First-principles data

According to DFT-HSE06, LiYSTe in R3̄m (remark: without LO-TO splitting) has a highest optical phonon frequency at Γ of 322 cm-1.
As measured, SnWO4 (Pnna) has a highest zone-centre phonon of 778 cm⁻¹ (powder, micro-Raman spectroscopy). At the DFT-PBEsol level, SnWO₄ in Pnna (remark: without LO-TO splitting) shows a highest optical phonon frequency at Γ of 952 cm-1.
According to DFT-HSE06, AlCoSb in F4̄3m (remark: without LO-TO splitting) has a highest optical phonon frequency at Γ of 268 cm-1.
According to DFT-PBEsol, Mg3BN3 in P4/mmm (+1% uniaxial strain along [001]) (remark: without LO-TO splitting) has a highest optical phonon frequency at Γ of 1735 cm-1.
According to DFT-PBEsol, Ru₃Ti₃BP₂ in P6̄2m (remark: without LO-TO splitting) has a highest optical phonon frequency at Γ of 552 cm-1.
According to DFT-PBEsol, InTl₂CsBr₄ in P2/m (remark: without LO-TO splitting) has a highest optical phonon frequency at Γ of 102 cm-1.
According to rev-vdW-DF2, SbSeBr in P3m1 (remark: without LO-TO splitting) has a highest optical phonon frequency at Γ of 208 cm-1.
According to DFT-r2SCAN, CuAsSe in P-3m1 (remark: without LO-TO splitting) has a highest optical phonon frequency at Γ of 261 cm-1.
According to DFT-r2SCAN, sodium hexafluorobismuthate in P312 (remark: without LO-TO splitting) has a highest optical phonon frequency at Γ of 561 cm-1.
According to DFT-HSE06, InMn₂AgTe₄ in I4̄2m (remark: without LO-TO splitting) has a highest optical phonon frequency at Γ of 184 cm-1.
According to PET-OMat-S+D3(BJ) (machine-learned potential), Li₂TeIBr₅ in Cm (under uniaxial strain of -1% in the [100] direction) (remark: without LO-TO splitting) has a highest optical phonon frequency at Γ of 277 cm-1.
According to DFT-PBEsol, ordered Hg₀.₅Zn₀.₅S in Pmc2₁ (remark: without LO-TO splitting) has a highest optical phonon frequency at Γ of 325 cm-1.